First-principles data

hexagonal W5B21 [P6_3/m]; BEEF-vdW; volume 8.6 Å³/atom
orthorhombic AlO(OH) [Pmn2_1]; HSEsol; volume 6.9 Å³/atom; vs expt.: volume 7.05 Å³/atom (diffraction)
LBO (LiB3O5) [Pna2_1]; LDA; volume 8.6 Å³/atom; vs expt.: volume 8.98 Å³/atom (123 K, diffraction)
cubic CdSe [F-43m]; MS2; volume 28.5 Å³/atom; vs expt.: CdSe (P63mc): volume 28.05 Å³/atom (diffraction)
monoclinic La2MgTiO6 [P2_1/c]; vdW-DF3-opt2; volume 12.2 Å³/atom; vs expt.: volume 12.10 Å³/atom (diffraction)
triclinic Ag6Mo10O33 [P-1]; r²SCAN+D3; volume 13.1 Å³/atom; vs expt.: volume 13.71 Å³/atom (diffraction)
lillianite Pb3Bi2S6; r2SCAN; volume 26.3 Å³/atom; vs expt.: volume 25.89 Å³/atom (diffraction)
monoclinic Pb3Bi(PO4)3 [Cc]; r2SCAN; volume 14.9 Å³/atom
monoclinic BiMnO3 [C2/c]; PBE; volume 12.5 Å³/atom
C15 ZrMo2 [Fd-3m]; PBE; volume 18.4 Å³/atom; vs expt.: volume 18.15 Å³/atom (diffraction)
cubic PdH [Fm-3m]; revPBE+D3; volume 8.3 Å³/atom; vs expt.: volume 8.12 Å³/atom (diffraction)
L21 Fe2MnSi; rev-vdW-DF2; volume 10.8 Å³/atom; vs expt.: volume 10.92 Å³/atom (diffraction)